Calculated properties

Crystal  Space group  Case  measured  Theory  Result
Ru2YP2  I4/mmm  -  -  r2SCAN meta-GGA  resistivity times mean free path, ρλ (along c) 11.21 10⁻¹⁶ Ω m²
MgGa2Se4  I-42m  -  -  DFT (PBEsol)  shear modulus (Hill average) 18.45 GPa; Young's modulus (Hill average) 47.79 GPa; elastic constant C11 61.07 GPa; elastic constant C12 46.54 GPa; elastic constant C13 25.21 GPa
ordered In0.5Al0.5Se0.25Te0.75  P3m1  -  -  r2SCAN+rVV10  volume 31.8 Å³/atom
In2CaSb  C2/m  -  -  r2SCAN meta-GGA  density of states within about 0.4 eV of the Fermi level 0.397 states/eV per atom
ordered Mg0.5Zn0.5GeAs2  I-4  -  -  DFT (PBEsol)  hole mass (harmonic mean over directions) 0.070 m_e; shear modulus (Hill average) 30.72 GPa; Young's modulus (Hill average) 79.10 GPa; elastic constant C11 90.72 GPa; elastic constant C12 47.50 GPa
ordered Cd0.6Zn0.4Se0.8Te0.2  Cm  under 6 GPa pressure  -  r2SCAN meta-GGA  computed band gap 1.30 eV
Ba3SiO  Imma  -  Ba3SiO (orthorhombic inverse perovskite, Pnma): band gap = 0.62 eV (ceramic, 300 K, diffuse reflectance)  DFT-LDA  computed band gap 0.00 eV
RuO2  P4_2/mnm  (110)-plane biaxial strain: +3%  unstrained RuO2 (tetragonal, P42/mnm): a = 4.51, c = 3.11 Å, density = 6970 kg/m³, or 6.97 g/cm³ (298 K)  r2SCAN meta-GGA  lattice constant a 4.518 Å; lattice constant c 3.199 Å; density 6.773 g/cm³; mean distance to the nearest neighbour 1.960 Å; shortest distance from O to its first shell of neighbours 1.922 Å; longest distance from O to its first shell of neighbours 2.040 Å
ordered MgSe0.5Te0.5  P3m1  (0001)-plane biaxial strain: -0.5%  -  BLYP+D3(BJ)  energy relative to the unstrained cell 0.372 meV/atom; mean in-plane stress, positive in tension -0.407 GPa
SnIn7Au4  P-43m  -  -  HSE06 hybrid DFT  computed band gap 0.00 eV
Cu2SrSiAs  I4mm  -  -  HSE06 hybrid DFT  volume 18.1 Å³/atom
TiSiO4  C222_1  -  -  rigid-ion Morse (force field)  bulk modulus 108 GPa
Ti4MgC2P  P-6m2  -  -  BLYP  volume 14.7 Å³/atom
H2AlCl5  P1  -  -  DFT-LDA  lowest optical phonon at the zone centre (negative if imaginary) 58.27 cm⁻¹
Zn3MoTi2  P4/mmm  -  -  SevenNet-0 (machine-learned potential)  volume 15.0 Å³/atom
Zn2SnCdTe4  C2/m  (010)-plane biaxial strain: +2%  -  PET-OMat-S (machine-learned potential)  lowest optical phonon at the zone centre (negative if imaginary) -40.75 cm⁻¹